Computed values

formula & symmetry & theory & formation energy [eV per atom] & measured \\
\hline
BaSbCl & Pnma & r²SCAN+D3 & -2.0 & - \\
PdNa2S2 & Cmc2_1 & optB86b-vdW & -0.9 & - \\
GeAsSe & Pnna & r²SCAN+rVV10 & -0.2 & - \\
AuCuNa2Br6 & P1 & r²SCAN+rVV10 & -0.9 & - \\
AlSrLiF6 & P312 & r²SCAN0 & -4.0 & - \\
MgLiF3 & Im-3 & r2SCAN meta-GGA & -3.5 & - \\
Be3BN3 & P6_3 & r2SCAN meta-GGA & -1.1 & - \\
Al2BeSeS3 & Ima2 & DFT (PBE) & -1.0 & - \\
LuBiTe3 & R3m & r²SCAN+rVV10 & -0.9 & - \\
NaAgPO4 & Pccm & r2SCAN meta-GGA & -1.8 & - \\
AlMg4SbTe4 & P3m1 & r2SCAN meta-GGA & -0.9 & - \\
RbSb & Cmmm & r²SCAN+rVV10 & -0.4 & RbSb (P212121): formation enthalpy = -100 kJ/mol (298.15 K, National Bureau of Standards selected value) \\
Ba2CuF6 & Cmce & r2SCAN meta-GGA & -3.4 & - \\
MoCaTeO6 & P-42_1m & r²SCAN+U & -2.1 & - \\
U6Si5 & C2/m & r2SCAN meta-GGA & -0.3 & - \\
Li2CuC3N3 & P3m1 & r2SCAN meta-GGA & -0.1 & - \\